Simulation summary

compound	symmetry	system	method	mean atomic volume [Å3/atom]	experiment
cubic STO	No. 221	-1% axial strain in the [110] direction	LDA	11.4	unstrained SrTiO3 (Pm-3m): volume = 11.91 Å³/atom (diffraction)
willemite-II silicon nitride	No. 220	at p = 6 GPa	MS2	9.3	Si3N4 (P63/m) at ambient pressure: volume = 10.40 Å³/atom (295 K, diffraction)